* CoNi3Cu2Sn2 (space group No. 69), under 6 GPa: r²SCAN (remark: without LO-TO splitting) ω_max(Γ) 287 cm⁻¹
* ordered AlAs0.5Sb0.5 (space group No. 122): rSCAN calculated minimum direct band gap 1.545 eV
* C40 chromium disilicide (space group No. 180), -3% biaxial strain parallel to (0001): DFT-LDA mean atomic volume 11 Å^3/atom [observed: unstrained CrSi2 (P6422): volume = 12.02 Å³/atom (diffraction)]
* W2ZnSi3 (space group No. 99): PET-OMat-S (machine-learned potential) ΔHf -0.1 eV/atom
* TiPd3Au2 (space group No. 65): r²SCAN mean atomic volume 16 Å^3/atom
* ordered Mg0.5Hg0.5Se0.75S0.25 (space group No. 6): MN15-L me* 0.16 m0
* CsSrTlCl6 (space group No. 149): r²SCAN (remark: doubtful) harmonic average of the effective mass of holes over crystal directions 5.964 m0
* TaRhNi4 (space group F-43m): SevenNet-0 (machine-learned potential) bulk modulus B0 226 GPa
* Mo3Rh2Ni (space group No. 187): DFT-LDA mean atomic volume 14 Å^3/atom
* Mg2GeO4 (magnesium orthogermanate) (space group No. 70): HSE calculated minimum direct band gap 5.015 eV [observed: Mg2GeO4 (spinel, Fd-3m): optical gap = 5.1 eV (film, spectroscopic ellipsometry)]
* TiSi3C4 (space group No. 156), under 2.5 GPa: r²SCAN mean atomic volume 11 Å^3/atom
* Pb5SnS5Te (space group No. 156), -3% biaxial strain parallel to (11-20): DFT-LDA D(E) averaged from about 0.4 eV below to about 0.4 eV above EF 0.087 states/eV per atom
* W2N (ditungsten nitride) (space group No. 194): r²SCAN D(E) averaged from about 0.2 eV below to about 0.2 eV above EF 0.572 states/eV per atom
* WCdAl2 (space group I4/mmm): r²SCAN+SOC mean atomic volume 16 Å^3/atom
* La2TeS (space group P63/mmc): r²SCAN mean atomic volume 30 Å^3/atom
* BaSe3 (barium triselenide) (space group No. 63): PBEsol+D3(BJ) ΔHf -1.0 eV/atom